DFT (r2SCAN) run on Na4CuPdF8 (P-1), +0.8% biaxial strain in the (100) plane finished: largest spin moment on one atom = 0.764 μB
rVV10 run on rhombohedral chromium(III) chloride, -1.5% uniaxial deformation along [11-20] finished: largest spin moment on one atom = 2.630 μB, energy relative to the unstrained cell = 0.999 meV/atom, uniaxial stress, positive in tension = -0.961 GPa [lab value: unstrained CrCl3 (R-3): ordered moment = 2.86 μB (single crystal, for Cr, 5.5 K, single-crystal neutron diffraction)]
DFT (PBE) run on chromium germanium telluride, freestanding sheet, biaxial in-plane strain ε = -2.4% (remark: doubtful: the k-mesh, or the interpolation on it, may be too coarse) finished: largest spin moment on one atom = 2.883 μB
PBE+U run on Ni3Zn3CrO8 (#12) finished: largest spin moment on one atom = 2.120 μB
DFT (PBE) run on EuIn2Si2 (P4mm), on the lattice of CaIn2Si2 finished: largest spin moment on one atom = 6.757 μB
DFT (r2SCAN) run on SrCrMnO4 (#59) finished: largest spin moment on one atom = 3.710 μB
DFT (r2SCAN) run on NaV3O8 (P21/m) finished: largest spin moment on one atom = 0.000 μB
DFT (PBE) run on Lu4CoSn8 (#25) finished: largest spin moment on one atom = 0.000 μB